Computed values

compound, space group, system, method, result, measured
GaNiYS4, P4_122, -, r²SCAN+rVV10, formation energy -1.2 eV per atom, -
Hf4W7Tc3Zn2, P4/mmm, -, r²SCAN, formation energy -0.2 eV per atom, -
V4O9, Immm, -, "a learned potential, on a structure that the potential relaxed and DFT didn't", "volume by a learned potential, on a structure that it relaxed and DFT didn't 11.16 Å³ per atom; formation energy by a learned potential, on a structure that it relaxed and DFT didn't -2.277 eV per atom; energy above rivals by a learned potential, on a structure that it relaxed and DFT didn't 134 meV per atom", V4O9 (Pnma): volume 11.76 Å³/atom (diffraction)
defect pyrochlore sodium metatantalate, -, -, r²SCANh, formation energy -2.8 eV per atom, "NaTaO3 (orthorhombic perovskite, Pnma): formation enthalpy -1378 kJ/mol (powder, 298 K, oxide melt solution calorimetry with thermochemical cycle)"
Co2NbAs3, P2_1/c, -, r²SCAN+rVV10, formation energy -0.2 eV per atom, -
Ru3Fe(10-10) surface, P-6m2, -, r²SCAN, surface energy 2.8 J/m², -
Pd4Ni2Y, Cmmm, -, GGA-PBEsol, formation energy -0.4 eV per atom, -
Fe4Bi2O9, R-3c, -, r²SCAN, net magnetic moment 0.0 μB per atom, -
W9Hg2O27, P-62m, -, HSE, net magnetic moment 0.0 μB per atom, -
Mo2TiSi, P4_2/mmc, -, r²SCAN, shear modulus 122 GPa; Young's modulus 310 GPa, -
Ga2CaAs2, R-3m, -, r²SCAN+rVV10, volume 23 Å³ per atom, -
Hf2CO2, P-3m1, -, r²SCAN+rVV10, volume 12 Å³ per atom, -
manganese disilicide, Cmcm, -, r²SCAN, net magnetic moment 0.0 μB per atom, -
Co2InAlO6, P-1, -, r²SCAN+U, density 5.43 g/cm³, -
InGeRuO6, P-31c, -, r²SCAN, formation energy -1.5 eV per atom, -
Ag5Fe3F14, R-3m, -, r²SCAN, bulk modulus 70 GPa, -
Sc2RhIr11Sn2B2, P4mm, -, r²SCAN, net magnetic moment 0.0 μB per atom, -
zinc antimony nitride, Imm2, -, r²SCAN, formation energy 0.0 eV per atom, -
CdIn2SnSb4, I-42m, -, r²SCAN+rVV10, formation energy -0.1 eV per atom, -
CdSn2As2, R3m, -, r²SCAN+rVV10, volume 26 Å³ per atom, -
Al4RhFe3, I4/mmm, -, r²SCAN, formation energy -0.4 eV per atom, -
TiMn2Ge, Fm-3m, -, r²SCAN, shear modulus 52 GPa; Young's modulus 133 GPa, -
Zr3Ca5Ge7TeO28, Pm, NM calculation, r²SCAN, volume 11 Å³ per atom, -
barium zinc oxide, P3_121, -, r²SCAN, net magnetic moment 0.0 μB per atom, -
CuPd3Ni2, P4/mmm, -, r²SCAN, volume 13 Å³ per atom, -
RhGa3P2, I-4m2, -, r²SCAN+rVV10, formation energy -0.5 eV per atom, -
Sn2MoO4, P4/nmm, -, r²SCAN+rVV10, net magnetic moment 0.0 μB per atom, -
ScFeZn5O8, R3m, -, r²SCAN+U, shear modulus 52 GPa; Young's modulus 141 GPa, -
Mn2Ba2O5, C2, -, HSE, mean altermagnetic splitting in HSE06 0.047 eV, -
RaGeF6, F-43m, -, r²SCAN, bulk modulus 29 GPa, -
Heusler Ru2MnGa, Fm-3m, (110) surface, r²SCAN, surface energy 2.4 J/m², -
NbFeCo, Imma, -, r²SCAN, volume 13 Å³ per atom, -